Computed values

Q: What does M06-SX give for AgIn3Sb2Se2 (P-4m2, tetragonal)?
A: The theoretical E_gap is 0.2 eV.

Task: estimate the DFT-LDA result for IrS2 (P4_2/mnm, tetragonal).
Answer: theoretical E_gap 0.0 eV
As measured, IrS2 (Pnma) has an optical gap of 0.9 eV (300 K, direct).

Task: estimate the PBEsol+SOC result for Ag6ZnGa (P-6m2).
Answer: theoretical E_gap 0.0 eV

Task: estimate the r²SCAN result for TiWCo2Si4 (P2/m, monoclinic).
Answer: theoretical E_gap 0.0 eV

Task: estimate the GGA-PBEsol result for Ti4W5 (I4/mmm, tetragonal) (ε_[100] = +1.2%, uniaxial).
Answer: theoretical E_gap 0.0 eV

Q: What does HSE06+D3(BJ) give for C7H6FN3O4S2 (P1, triclinic)?
A: The theoretical E_gap is 4.6 eV.

Q: What does r²SCAN give for Co3CuAl4 (Pmmm, orthorhombic) (in the Rh3CuAl4 lattice)?
A: The theoretical E_gap is 0.0 eV.

Q: What does r²SCAN give for ordered Mg0.6Hg0.4S (I-4m2, tetragonal) (in the Mg3Hg2Se5 lattice)?
A: The theoretical E_gap is 1.1 eV.

Task: estimate the HSE result for Ni2Al3 (I4/mmm, tetragonal).
Answer: theoretical E_gap 0.0 eV

Q: What does GGA-PBEsol give for Mg4La4CdHg3In4 (P-43m, cubic)?
A: The theoretical E_gap is 0.0 eV.

Q: What does HSE06+D3 give for C16H12S2 (P21)?
A: The theoretical E_gap is 3.5 eV.

Q: What does N12-SX give for TaMo2Si3C6 (P3m1)?
A: The theoretical E_gap is 0.0 eV.

Task: estimate the SCAN result for KInCl3 (R-3, rhombohedral).
Answer: theoretical E_gap 2.6 eV

Task: estimate the HSE result for RuPt2Ni2Ga5 (P4mm, tetragonal) (at 4 GPa).
Answer: theoretical E_gap 0.0 eV

Task: estimate the HSE result for Ca4RuO6 (R-3c) (-1.6% uniaxial strain along [0001]).
Answer: theoretical E_gap 1.5 eV

Task: estimate the HSE result for In2Y2B3N7 (Imm2, orthorhombic).
Answer: theoretical E_gap 1.0 eV

Task: estimate the PBEsol+DMFT result for NiPtO3 (R-3, rhombohedral).
Answer: theoretical E_gap 2.2 eV

Task: estimate the HSE result for wurtzite ZnO (P63mc).
Answer: theoretical E_gap 2.5 eV
In the lab, it shows a band gap of 3.37 eV (wurtzite, bulk).

Task: estimate the GGA-PBEsol result for CsPdC2N2Br (I4/mmm, tetragonal) (at 4 GPa).
Answer: theoretical E_gap 0.5 eV

Q: What does M08-HX give for C6H4Te4 (P2_1/c, monoclinic)?
A: The theoretical E_gap is 3.5 eV.

Task: estimate the SCAN result for HfCoNiSi3 (R3m, rhombohedral) ((0001) biaxial strain, ε = +0.5%).
Answer: theoretical E_gap 0.0 eV

Q: What does r2SCAN+rVV10 give for SiBr3 (R-3, rhombohedral)?
A: The theoretical E_gap is 4.7 eV.

Task: estimate the B3PW91 result for CsCu2P (I4_1/amd, tetragonal) (at 0.5 GPa).
Answer: theoretical E_gap 2.1 eV

Q: What does HSE12 give for Ta2MnFeIr2Al2 (P-4m2, tetragonal)?
A: The theoretical E_gap is 0.0 eV.

Q: What does BEEF-vdW give for Zr4Ir4FeCoNi2Al4 (I-42m, tetragonal) ((001) biaxial strain, ε = +4.5%)?
A: The theoretical E_gap is 0.0 eV.

Q: What does GGA-PBEsol give for AlAs (I4/mmm, tetragonal)?
A: The theoretical E_gap is 0.0 eV.
In the lab, AlAs (phase not stated) shows a band gap of 2.2 eV (at 0 or 4 K).

Task: estimate the HSEsol result for LiHSe (P-1, triclinic) (in the InHSe lattice).
Answer: theoretical E_gap 2.5 eV

Q: What does DFT-LDA give for Sr2CuO2Cl2 (I4/mmm, tetragonal) (ε_[110] = +3%, uniaxial)?
A: The theoretical E_gap is 0.0 eV.
In the lab, unstrained Sr2CuO2Cl2 (I4/mmm) shows an optical gap of 2.0 eV (roughly, at the peak of the charge-transfer exciton, at an unstated temperature, from the optical absorption spectrum).

Q: What does rMS-RPBEl give for ZrNb2Ti3Ge2Si (Amm2)?
A: The theoretical E_gap is 0.0 eV.

Task: estimate the mTASK result for Ga7AlTe3Se5 (P3m1) (at 2 GPa).
Answer: theoretical E_gap 1.5 eV

Task: estimate the GGA-PBEsol result for Li5PTe (P4/mmm, tetragonal).
Answer: theoretical E_gap 1.1 eV

Task: estimate the r²SCAN result for Ba2Mg4Ni2ZnCd (P4mm, tetragonal) (in the Ba2Mg4Au2ZnCd lattice).
Answer: theoretical E_gap 0.0 eV